First-principles data

In2GaAl3N6 in Cm was studied in DFT-PBEsol, where its cell length a equals 12.03 Å, its unit-cell edge length b equals 3.245 Å and its lattice parameter c equals 7.714 Å.

B-site C (site 2 of 4) in WCrB8 in C2/m (4.17% C substitution) was studied in DFT-PBE, where its cell length a equals 7.444 Å, its unit-cell edge length b equals 2.930 Å, its lattice parameter c equals 7.423 Å, its average nearest-neighbor distance at the 4-coordinate dopant site equals 1.752 Å and its volumetric strain based on volume per atom equals -0.506 %.

Within DFT-PBEsol, vacancy-ordered double perovskite Rb2PtI6 is found to have a cell length a of 11.15 Å. In the lab, it shows a = 11.217 Å (diffraction).

Within DFT-r2SCAN, T2-MgAl2C2 is found to have a cell length a of 3.370 Å, a lattice parameter c of 5.773 Å, a mass density of 2.993 g cm⁻³, a ⟨d_NN⟩ of 2.099 Å and a shortest interatomic distance of 2.000 Å. In the lab, MgAl2C2 (P-3m1) shows a = 3.377 Å.

Within DFT-PBEsol, Cl-site P (site 2 of 5) in Sc7Cl10 in C2/m (site fraction 1/20) is found to have a cell length a of 19.41 Å, a unit-cell edge length b of 3.503 Å, a lattice parameter c of 12.06 Å, an average nearest-neighbor distance at the 3-coordinate dopant site of 2.449 Å and a volumetric strain based on volume per atom of 2.438 %.

Within DFT-PBEsol, Si-site Al in Ge2SiN4 in Imma (site fraction 1/4) is found to have a cell length a of 5.718 Å, a unit-cell edge length b of 5.727 Å, a lattice parameter c of 8.098 Å, an average nearest-neighbor distance at the 6-coordinate dopant site of 1.986 Å and a volumetric strain based on volume per atom of 1.123 %.

O-site F (next to 3 Ni) in Ni3Zn2O8 in P6_3mc (site fraction 1/16) was studied in DFT-r2SCAN, where its cell length a equals 5.709 Å, its lattice parameter c equals 9.035 Å, its average nearest-neighbor distance at the 3-coordinate dopant site equals 1.987 Å and its volumetric strain based on volume per atom equals 0.804 %.

Within PBE+D3(BJ), MoSSe in Cm is found to have a cell length a of 12.51 Å, a unit-cell edge length b of 3.216 Å and a lattice parameter c of 9.619 Å.

O-site P (site 1 of 3) in MoSn3O8 in Cmmm (3.12% P substitution) was studied in DFT-PBEsol, where its cell length a equals 6.771 Å, its unit-cell edge length b equals 6.736 Å, its lattice parameter c equals 6.510 Å, its average nearest-neighbor distance at the 3-coordinate dopant site equals 2.411 Å and its volumetric strain based on volume per atom equals 2.703 %.

Within DFT-PBEsol, a substitutional Mn atom in fcc Ni (12.5% Mn substitution) is found to have a cell length a of 3.488 Å, an average nearest-neighbor distance at the 12-coordinate dopant site of 2.467 Å and a volumetric strain based on volume per atom of 2.179 %.

Fe2Co5 in C2/m was studied in DFT-PBEsol, where its cell length a equals 8.159 Å, its unit-cell edge length b equals 2.469 Å, its lattice parameter c equals 7.460 Å, its mass density equals 9.030 g cm⁻³, its ⟨d_NN⟩ equals 2.441 Å and its conventional unit-cell parameter β equals 95.92 deg.

Within DFT-r2SCAN, Hf2NbCN2 in P3m1 is found to have a cell length a of 3.202 Å and a lattice parameter c of 7.790 Å.

Within DFT-PBEsol, Ge substituting for Sb in Heusler MnNi2Sb in Fm-3m (1 in 8) is found to have a cell length a of 5.938 Å, an average nearest-neighbor distance at the 8-coordinate dopant site of 2.446 Å and a volumetric strain based on volume per atom of -1.534 %.

ZnTe in I-4m2 (with -1.2% equibiaxial strain applied parallel to (001)) was studied in DFT-PBE, where its cell length a equals 4.318 Å and its lattice parameter c equals 6.258 Å.

NbSSe in P-6m2 was studied in PBE+D3(BJ), where its cell length a equals 3.357 Å and its lattice parameter c equals 12.21 Å.

Ag-site Au (next to 12 Ag) in Ag3Cu2In in P-6m2 (site fraction 1/12) was studied in DFT-r2SCAN, where its cell length a equals 2.935 Å, its lattice parameter c equals 13.25 Å, its average nearest-neighbor distance at the 12-coordinate dopant site equals 2.918 Å and its volumetric strain based on volume per atom equals 0.041 %.

Within DFT-PBEsol, PdIr in R-3m is found to have a cell length a of 2.725 Å, a lattice parameter c of 26.62 Å, a mass density of 17.38 g cm⁻³, a ⟨d_NN⟩ of 2.690 Å and a shortest interatomic distance of 2.656 Å.

HfTaTe4 in P2/m was studied in r2SCAN+D3(BJ), where its cell length a equals 6.615 Å, its unit-cell edge length b equals 3.813 Å, its lattice parameter c equals 6.798 Å, its mass density equals 8.423 g cm⁻³, its ⟨d_NN⟩ equals 2.817 Å and its conventional unit-cell parameter β equals 90.10 deg.

Al substituting for Zn (next to 4 S) in CdZn3S2Se2 in P3m1 (8.33% Al) was studied in DFT-PBE, where its cell length a equals 4.044 Å, its lattice parameter c equals 13.36 Å, its average nearest-neighbor distance at the 4-coordinate dopant site equals 2.350 Å and its volumetric strain based on volume per atom equals 1.569 %.

Br substituting for S (next to 1 Cd and 3 Zn) in Cd4Zn2S3Se3 in P3m1 (1 in 9) was studied in DFT-r2SCAN, where its cell length a equals 4.175 Å, its lattice parameter c equals 20.52 Å, its average nearest-neighbor distance at the 4-coordinate dopant site equals 2.861 Å and its volumetric strain based on volume per atom equals 2.916 %.

Within DFT-PBE, Hg substituting for Ga (site 6 of 6) in Ga3PSb2 in P3m1 (5.56% Hg) is found to have a cell length a of 4.213 Å, a lattice parameter c of 21.06 Å, an average nearest-neighbor distance at the 4-coordinate dopant site of 2.652 Å and a volumetric strain based on volume per atom of 0.434 %.

Within DFT-PBEsol, In-site Sn in corundum-type In2O3 in R-3c (site fraction 1/12) is found to have a cell length a of 5.536 Å, a lattice parameter c of 14.58 Å, an average nearest-neighbor distance at the 6-coordinate dopant site of 2.124 Å and a volumetric strain based on volume per atom of 0.831 %.

Within DFT-PBE, Al-site Cd in KAlSeTe in Fmmm (site fraction 1/8) is found to have a cell length a of 6.920 Å, a unit-cell edge length b of 11.76 Å, a lattice parameter c of 12.19 Å, an average nearest-neighbor distance at the 4-coordinate dopant site of 2.784 Å and a volumetric strain based on volume per atom of 0.939 %.

β-Cu2HgI4 was studied in DFT-r2SCAN, where its cell length a equals 6.087 Å, its lattice parameter c equals 12.62 Å, its mass density equals 5.935 g cm⁻³, its ⟨d_NN⟩ equals 2.647 Å and its shortest interatomic distance equals 2.613 Å. As measured, Cu2HgI4 (I-42m) has a = 6.078, c = 12.254 Å (β) and a density of 6.116 g/cm³ (tetragonal (red)).

Within DFT-PBE, Sr2FeNiO6 in P4/mmm is found to have a cell length a of 3.850 Å, a lattice parameter c of 7.642 Å, a mass density of 5.654 g cm⁻³, a ⟨d_NN⟩ of 2.061 Å and an average distance from Ni to its 6 nearest neighbors of 1.933 Å.

A (010) surface slab of TiMo (~12 Å thick ({110} of the parent cubic lattice)) was studied in DFT-PBE, where its cell length a equals 3.177 Å, its unit-cell edge length b equals 4.308 Å, its ⟨d_NN⟩ equals 2.679 Å and its out-of-plane distance between the outermost atoms equals 9.314 Å.

rock-salt InN in Fm-3m was studied in DFT-PBE, where its cell length a equals 4.707 Å, its mass density equals 8.206 g cm⁻³, its ⟨d_NN⟩ equals 2.353 Å and its average distance from In to its 6 nearest neighbors equals 2.353 Å. Measurements on InN (hexagonal, P63mc) find a density of 6.88 g/cm³ (298 K).

O substituting for N (site 1 of 3) in Hf2Nb2CN3 in Pm (under -0.75% of biaxial strain in the (001) plane ({0001} on the underlying hexagonal axes), 16.7% O) was studied in DFT-PBEsol, where its cell length a equals 5.434 Å, its unit-cell edge length b equals 3.126 Å, its lattice parameter c equals 5.511 Å, its average nearest-neighbor distance at the 6-coordinate dopant site equals 2.317 Å and its volumetric strain based on volume per atom equals 0.286 %.

S-site Se in rock-salt MgS in Fm-3m (site fraction 1/16) was studied in DFT-r2SCAN, where its cell length a equals 5.221 Å, its average nearest-neighbor distance at the 6-coordinate dopant site equals 2.662 Å and its volumetric strain based on volume per atom equals 1.012 %.

Sc-site Lu in ScAl3O6 in R3 (site fraction 1/4) was studied in DFT-r2SCAN, where its cell length a equals 4.936 Å, its lattice parameter c equals 13.22 Å, its average nearest-neighbor distance at the 6-coordinate dopant site equals 2.205 Å and its volumetric strain based on volume per atom equals 0.891 %.

Mg-site Zn (next to 1 S and 3 Te) in Mg3S2Te in P3m1 (site fraction 1/12) was studied in DFT-r2SCAN, where its cell length a equals 4.170 Å, its lattice parameter c equals 10.25 Å, its average nearest-neighbor distance at the 4-coordinate dopant site equals 2.540 Å and its volumetric strain based on volume per atom equals -1.234 %.

HfTi2GeO8 in P2/m was studied in DFT-PBE, where its cell length a equals 4.643 Å, its unit-cell edge length b equals 3.034 Å and its lattice parameter c equals 9.321 Å.